Cr3Si-type HgTi₃ by LDA (VWN) (remark: doubtful: the average over energy may be far from the value at the Fermi level itself, and can even change the other way) -> average DOS within approximately ±0.2 eV of the Fermi level 0.917 states/eV per atom
monoclinic Al₂GaN₃ (space group Cm) by DFT-PBE -> conduction-band effective mass 0.26 m_0
rhombohedral Ti₃Hf₂O₁₀ (space group R3̄m) by RPBE -> cell volume per atom 10.3 Å³ per atom
AlSb (space group F-43m), +3% biaxial strain in the (001) plane, other dimensions held by DFT (LDA) (remark: without LO-TO splitting) -> highest optical phonon frequency at Γ 296 cm^-1; vs measured: unstrained AlSb (F-43m): highest zone-centre phonon = 319 cm⁻¹ (infrared reststrahlen reflectivity)
fcc Ag by DFT-PBE -> cell volume per atom 17.8 Å³ per atom; vs measured: volume = 17.05 Å³/atom (293 K, diffraction)
cubic ZnMg₃Te₄ (space group P4̄3m), biaxial ε_∥ = +1%, (111) plane by DFT-PBE -> directional harmonic mean hole mass ⟨1/m_h*⟩⁻¹ 0.347 m_0, strain energy 1.364 meV atom⁻¹, average of the two in-plane principal stresses (tension taken as positive) 0.665 GPa
CaSi2 (space group Fm-3m) by DFT-r2SCAN -> average DOS within approximately ±0.2 eV of the Fermi level 0.423 states/eV per atom, mean magnitude of the group velocity on the Fermi surface 6.032 10⁵ m/s, total-energy difference E − E_R3̄m 978.7 meV atom⁻¹
monoclinic Bi₂PtIn₂ (space group C2/c), biaxial ε_∥ = +1.2%, (001) plane by PET-OMat-S (machine-learned potential) -> strain energy 1.600 meV atom⁻¹, average of the two in-plane principal stresses (tension taken as positive) 0.810 GPa
monoclinic Ti₂NbTa₃C₆ (space group C2), at 10 GPa by DFT-PBE -> distance from carbon to the furthest atom in its first coordination sphere 2.230 Å, volumetric change -3.115 %
Sn2SSe (space group R-3m) by DFT-PBE (remark: without LO-TO splitting) -> highest optical phonon frequency at Γ 175 cm^-1
ceria (CeO₂), biaxial ε_∥ = -1%, (111) plane by DFT-PBEsol -> a-axis lattice constant 5.383 Å, crystal density 7.333 g/cm^3, average nearest-neighbour interatomic distance 2.321 Å, minimum first-shell coordination distance d_min of Ce 2.321 Å, distance from cerium to the furthest atom in its first coordination sphere 2.360 Å, strain perpendicular to the (111) plane 1.142 %; vs measured: unstrained CeO2 (Fm-3m): density = 7.216 g/cm³ (X-ray diffraction); unstrained CeO2 (fluorite, Fm-3m): a = 5.41 Å (X-ray diffraction)
rhombohedral Nb₂Ti₂ZrN₅ (space group R3m), sheared by +3% between the [0001] and [11̄00] axes by PET-OMat-S (machine-learned potential) -> strain energy 5.038 meV atom⁻¹, σ_shear 5.078 GPa
cubic K₂Te (space group Fm3̄m) by r2SCAN+D4 -> bulk modulus 15 GPa
tetragonal Pt₂GeSi (space group P4/mmm) by MACE-MPA-0 (machine-learned potential) (remark: without LO-TO splitting) -> highest optical phonon frequency at Γ 269 cm^-1
cubic KCsTeCl₆ (space group F4̄3m) by HSE06@PBE -> computed band-gap energy 3.47 eV
Zn4SSe2Te (space group C2/m) by DFT-PBEsol -> cell volume per atom 18.9 Å³ per atom